DFT results

Compound, Space group, Case, Functional, Result, measured
NaBiSn2O6, No. 99, at 3 GPa, DFT-r2SCAN, lattice constant a 5.712 Å; lattice constant c 4.055 Å; density 7.096 g/cm³; mean distance to the nearest neighbour 2.095 Å; shortest distance from Na to its first shell of neighbours 2.586 Å; longest distance from Na to its first shell of neighbours 2.882 Å, -
21R-carborundum, No. 160, +4.5% uniaxial strain along [1-100], DFT-PBEsol, lattice constant a 3.179 Å; lattice constant c 52.68 Å; density 3.115 g/cm³; mean distance to the nearest neighbour 1.893 Å; shortest distance from Si to its first shell of neighbours 1.891 Å; longest distance from Si to its first shell of neighbours 1.940 Å, "unstrained SiC (21R, R3m): a = 3.073, c = 52.78 Å; unstrained SiC (phase not stated): density 3.18 g/cm³ (fibre)"
Ge2ZrTiO6, No. 160, -, DFT-PBEsol, lattice constant a 5.632 Å; lattice constant c 14.26 Å; density 4.836 g/cm³; mean distance to the nearest neighbour 1.945 Å; shortest distance from Zr to its first shell of neighbours 1.982 Å; longest distance from Zr to its first shell of neighbours 2.231 Å, -
BaSrHfTiO6, No. 131, -, DFT-PBEsol, lattice constant a 5.689 Å; lattice constant c 8.111 Å; density 6.924 g/cm³; mean distance to the nearest neighbour 2.154 Å, -
Co2Cu2Al, No. 139, -, DFT-PBE, lattice constant a 2.830 Å; lattice constant c 14.54 Å; density 7.753 g/cm³; mean distance to the nearest neighbour 2.464 Å, -
Ag2Cu3NiSn2, No. 38, -, DFT-PBEsol, lattice constant a 4.369 Å; lattice constant b 5.511 Å; lattice constant c 10.04 Å; density 9.646 g/cm³; mean distance to the nearest neighbour 2.658 Å; shortest distance from Ni to its first shell of neighbours 2.648 Å, -
EuMg2Bi2, No. 164, +1.6% biaxial strain in the (0001) plane, DFT-PBEsol, lattice constant a 4.842 Å; lattice constant c 7.547 Å; density 6.703 g/cm³; mean distance to the nearest neighbour 3.027 Å; shortest distance from Bi to its first shell of neighbours 2.950 Å; longest distance from Bi to its first shell of neighbours 3.336 Å, "unstrained EuMg2Bi2 (P-3m1): a = 4.77, c = 7.846 Å (single crystal, single-crystal X-ray diffraction at 200 K)"
Nb4CN3, No. 25, -, DFT-PBE, lattice constant a 2.986 Å; lattice constant b 5.739 Å; lattice constant c 5.162 Å; density 7.988 g/cm³; mean distance to the nearest neighbour 2.232 Å; shortest distance from Nb to its first shell of neighbours 2.226 Å, -